Simulation summary

Calculations on V3WRu2 (space group P4/mmm) with r²SCAN yield an electronic DOS in a window of about ±0.2 eV centered on the Fermi energy of 0.923 states/eV per atom, an orientationally averaged unscreened plasma frequency of 3.928 eV, a free-carrier plasma energy in the ab plane of 4.109 eV, an intraband plasma energy for polarisation parallel to the c axis of 3.538 eV, a product of resistivity and electron mean free path, averaged over directions of 10.64 10⁻¹⁶ Ω m² and a ρ$_{0λ}$ within the basal plane of 9.463 10⁻¹⁶ Ω m².

Calculations on zircon-type LaVO$_4$ (+3% uniaxial strain along [001]) with SCAN0 yield a calculated minimum direct band gap of 5.527 eV.

Calculations on Al7P2As4Sb (space group R3m) with PET-OMAD-S (machine-learned potential) yield a c$_{44}$ of 31.28 GPa, a VRH Poisson's ratio of 0.284, an empirical Vickers hardness estimate of 5.193 GPa, a polycrystalline longitudinal sound velocity of 5.723 km s⁻¹, an aggregate shear-wave velocity V$_S$ of 3.146 km s⁻¹ and a Θ$_D$ (elastic) of 367.4 K.

Calculations on MoNi$_3$ (space group No. 47) (on the lattice of MoPt3) with PET-OMat-S (machine-learned potential) (remark: without LO-TO splitting) yield a top zone-centre optical mode of 153 cm⁻¹.

Calculations on Cu$_7$Ge (space group No. 225) (+2.25% shear strain between [110] and [001]) with BEEF-vdW yield an electronic DOS in a window of about ±0.2 eV centered on the Fermi energy of 0.270 states/eV per atom, a strain-induced change in total energy of 1.459 meV/atom and a σ$_{shear}$ of 1.647 GPa.

Calculations on AgAl$_4$ (space group No. 166) (on the lattice of CoAl4) with r2SCAN+rVV10 yield an electronic DOS in a window of about ±0.2 eV centered on the Fermi energy of 0.293 states/eV per atom.

Calculations on ilmenite-type MgGeO3 (space group R-3) (-0.5% uniaxial strain along [0001]) with GGA-PBEsol (remark: without LO-TO splitting) yield a top zone-centre optical mode of 690 cm⁻¹. Experiment gives unstrained MgGeO3 (R-3) a highest zone-centre phonon of 722 cm⁻¹ (powder, Raman and infrared spectroscopy).

Calculations on CsCuSe (space group No. 63) with r²SCAN yield a CBM effective mass of 0.38 m₀.

With HSE, we obtain for Sr$_2$SeTe (space group No. 166) a calculated minimum direct band gap of 3.251 eV.

Calculations on Cu$_2$SnSb (space group No. 166) (on the lattice of Au2SnSb) with BEEF-vdW (remark: without LO-TO splitting) yield a top zone-centre optical mode of 95 cm⁻¹.

Calculations on YMoB$_4$ (space group No. 191) with PET-OMat-S (machine-learned potential) yield a c$_{44}$ of 212.3 GPa, a VRH Poisson's ratio of 0.183, a polycrystalline longitudinal sound velocity of 8.704 km s⁻¹, an aggregate shear-wave velocity V$_S$ of 5.421 km s⁻¹ and a Θ$_D$ (elastic) of 821.5 K.

With GGA-PBEsol, we obtain for ZnAl$_2$O$_4$ spinel (-2.25% uniaxial strain along [111], other dimensions held) (remark: without LO-TO splitting) a top zone-centre optical mode of 774 cm⁻¹. Experiment gives unstrained ZnAl2O4 (Fd-3m) a highest zone-centre phonon of 758 cm⁻¹ (single crystal, Raman).

Calculations on Rb$_6$OTe$_2$ (space group No. 164) with GGA-PBEsol yield a K$_0$ of 16 GPa.

With revTPSS, we obtain for V$_2$CuAl (space group No. 123) an E$_f$ of -0.1 eV per atom.

Calculations on Ba$_2$LaTaO$_6$ (space group No. 148) (+1.2% biaxial strain in the (10-10) plane) with r²SCAN yield a calculated bandgap of 4.1 eV.

Calculations on Ga2O3 (space group R-3) (at 3 GPa) with HSE yield a calculated bandgap of 4.8 eV. In experiments on Ga2O3 (C2/m) at ambient pressure, the band gap is 4.9 eV (bulk).

Calculations on BiAsSe$_3$ (space group No. 160) with BLYP+D3(BJ) (remark: without LO-TO splitting) yield a top zone-centre optical mode of 217 cm⁻¹.

With BLYP, we obtain for LiBaAs (space group No. 194) a reciprocal of the direction-averaged inverse hole effective mass of 0.285 m₀.

With r²SCAN, we obtain for infinite-layer CaCuO$_2$ (+0.8% biaxial strain in the (110) plane) a mean atomic volume of 12 Å3/atom.

With GGA-PBEsol, we obtain for BaRuFeO$_6$ (space group No. 149) (remark: doubtful; without LO-TO splitting) a top zone-centre optical mode of 658 cm⁻¹.

Calculations on Sr$_4$SnP (space group No. 123) with r²SCAN yield a bulk resistivity at room temperature of 49 μΩ·cm.

With r2SCAN+SOC, we obtain for MgCd$_3$S$_2$Se$_2$ (space group No. 160) a reciprocal of the direction-averaged inverse hole effective mass of 0.509 m₀.

Calculations on In7AlN4P4 (space group P3m1) with DFT-LDA (remark: doubtful: it includes the strain energy of another functional's geometry) yield an E$_f$ of -0.1 eV per atom.

With HSE, we obtain for Ge$_2$S$_3$ (space group No. 148) (+2% uniaxial strain along [0001], other dimensions held) a calculated bandgap of 0.9 eV.

Calculations on CdMg4SSe4 (space group I-4m2) with PET-OMat-S (machine-learned potential) yield a mean atomic volume of 27 Å3/atom.

Calculations on MgHfIrRh (space group No. 216) with GGA-PBEsol yield a mean atomic volume of 16 Å3/atom.

Calculations on BaSrRh₄Ge₂As₂ (space group Amm2) with r²SCAN yield an electronic DOS in a window of about ±0.4 eV centered on the Fermi energy of 0.424 states/eV per atom, a highest phonon frequency at q = 0 for the cell used in the calculation of 262.2 cm⁻¹ and an excess enthalpy over a mechanical mixture of I4mm BaRh$_2$GeAs and I4mm SrRh$_2$GeAs of 10.60 meV/atom.

Calculations on BaCu2O2 (space group I41/amd) (+4.5% shear strain between [100] and [001]) with GGA-PBEsol yield a lowest optical phonon frequency at Γ (imaginary shown as negative) of 45.88 cm⁻¹.

With MACE-MPA-0 (machine-learned potential), we obtain for CaZnPN (space group P4/nmm) a c$_{44}$ of 25.02 GPa, a VRH Poisson's ratio of 0.332, a polycrystalline longitudinal sound velocity of 5.364 km s⁻¹, an aggregate shear-wave velocity V$_S$ of 2.690 km s⁻¹ and a Θ$_D$ (elastic) of 361.4 K.

Calculations on Sr$_4$PbS$_5$ (space group No. 139) with WC yield a reciprocal of the direction-averaged inverse hole effective mass of 0.228 m₀.

Calculations on Ba$_4$MgTe$_5$ (space group No. 139) with BLYP yield a calculated bandgap of 1.4 eV.

With PET-OMat-S (machine-learned potential), we obtain for Ga3AlN2P2 (space group P3m1) (+0.75% uniaxial strain along [11-20]) a strain-induced change in total energy of 0.353 meV/atom and a tension-positive uniaxial stress of 1.008 GPa.